DFT results

HSE06 run on Al₂Se₃ (Cc, No. 9) finished: calculated least direct gap = 2.94 eV, calculated band gap with spin-orbit coupling = 2.90 eV; vs measured: band gap 3.1 eV
G₀W₀@r2SCAN run on SnSe2 (Fdd2) finished: calculated band gap by G0W0 = 2.80 eV; vs measured: SnSe2 (P-3m1): band gap 1.0 eV (n-type)
r2SCAN run on Sc₂SnO₅ (Cmcm, No. 63) finished: volume = 13.4 Å³/atom
HSE06 run on SrBi2O6 (P-31m) finished: calculated least direct gap = 2.91 eV, calculated band gap with spin-orbit coupling = 2.81 eV; vs measured: optical gap 2.0 eV (diffuse reflectance)
r2SCAN run on Sr3In2P4 (Pnnm) finished: shear modulus = 30 GPa, Young's modulus = 74 GPa
r2SCAN run on Ba4Ta2O9 (P63/m) finished: depth of the self-trapped hole's level = 2.38 eV, hole self-trapping energy = 0.87 eV
the study of a defect (r2SCAN+rVV10, against HSE06's band edges) run on CdI2-type SiS₂ (P-3m1, No. 164), interstitial F finished: defect's formation energy in mid-gap, under the growth that favours it = 2.05 eV, interstitial's formation energy in mid-gap, from its element = -1.71 eV
r2SCAN+rVV10 run on Pb₁₅NbTe₂₄ (P1, No. 1) finished: volume = 33.6 Å³/atom
HSE06 run on stannite CuZn₂GaSe₄ (I-42m, No. 121) finished: calculated least direct gap = 1.86 eV, calculated band gap with spin-orbit coupling = 1.78 eV
r2SCAN+rVV10 run on β-ZrNI(0001) surface finished: semilocal electron affinity = 4.46 eV, semilocal ionisation energy = 5.39 eV
r2SCAN+U run on ordered Ba₀.₈₇₅Ca₀.₁₂₅CrF₅ (P1, No. 1) finished: volume = 13.9 Å³/atom
r2SCAN run on TiCo2Al5 (I4/mmm), (114) surface finished: surface energy = 1.88 J/m2
r2SCAN+rVV10 run on CdIn₄Sb₄Se (R3m, No. 160) finished: energy of formation = -0.29 eV/atom
PBEsol run on LaCo2As2 (I4/mmm) finished: density = 8.13 g/cm³, energy above competing phases = 15 meV/atom, states at Fermi level = 0.53 per eV per atom
a hydrogen-like model (on r2SCAN+rVV10's band mass) run on α-As2Te3 (C2/m), interstitial Ga (remark: a hydrogen-like estimate) finished: defect's donor level, below the conduction-band bottom = 0.00 eV
r2SCAN+rVV10 run on defect chalcopyrite HgAl₂Se₄ (I-4, No. 82) finished: net moment = 0.00 μB/atom